Calculated properties

PdSe6Br2 (P-1, no. 2)
functional: rev-vdW-DF2
cell volume per atom: 26.3 A^3/atom

In4SiGeS10 (P1, no. 1)
functional: MS0
theoretical Eg^dir: 2.281 eV

Ba2SrCu3As3 (R32, no. 155)
functional: vdW-DF2
near-Fermi-level density of states (DOS, window half-width ≈ 0.4 eV): 0.280 states/eV per atom

Rh (Fm-3m, no. 225), ε_[111] = -1.2%, uniaxial
functional: GFN1-xTB (tight binding)
E_strained − E_unstrained: 1.595 meV/atom
uniaxial stress σ (positive in tension): -3.043 GPa

Cu5Al3 (P3m1)
functional: DFT-HSE06
theoretical energy gap: 0.00 eV

RbAlAsH (P6_3mc, no. 186)
functional: DFT-HSE06
calculated density: 3.354 g/cm^3
nearest-neighbor distance averaged over all atoms: 2.136 Å
lattice parameter a: 4.096 Å
c: 12.84 Å
average As-site bond length (3 nearest neighbors): 2.490 Å

SrPbGe2O6 (Fm-3m, no. 225)
functional: DFT-HSE06
theoretical Eg^dir: 1.901 eV

Ta6Mo (I4/mmm), at 1.5 GPa
functional: WC
near-Fermi-level density of states (DOS, window half-width ≈ 0.2 eV): 1.151 states/eV per atom

CaMgTi4O10 (Amm2, no. 38), ε_[001] = +1%, uniaxial
functional: PET-OMat-S+D3(BJ) (machine-learned potential)
cell volume per atom: 14.0 A^3/atom

KIrTe2 (P-3m1)
functional: SevenNet-0 (machine-learned potential)
lowest zone-centre optic mode frequency (negative when imaginary): 64.05 cm-1

Li2CaY3S6 (C2/m, no. 12)
functional: r2SCAN-L
cell volume per atom: 20.7 A^3/atom

MgZn5S4Te2 (R3, no. 146)
functional: SCAN
remark: doubtful: it includes the strain energy of another functional's geometry
E_form: -0.89 eV per atom

C12H12Cl4CuN2 (P-1, no. 2)
functional: DFT-r2SCAN
remark: doubtful: it includes the strain energy of another functional's geometry
E_form: -0.24 eV per atom

Hg2Cd4S3Se3 (P3m1)
functional: DFT-r2SCAN
cell volume per atom: 27.4 A^3/atom

Hf3RuRh2 (P4/mmm, no. 123)
functional: MACE-MPA-0 (machine-learned potential)
Hill-averaged shear modulus GH: 48.06 GPa
polycrystalline Young's modulus (Hill): 131.7 GPa
stiffness matrix element C11: 230.3 GPa
stiffness matrix element C12: 141.7 GPa
stiffness matrix element C13: 144.4 GPa
stiffness matrix element C33: 203.3 GPa

AgSbTe2 (Amm2, no. 38)
functional: PET-MAD-S 1.6 (machine-learned potential)
cell volume per atom: 27.9 A^3/atom
measured: AgSbTe2 (P4/mmm): volume 27.91 Å³/atom (293 K, diffraction)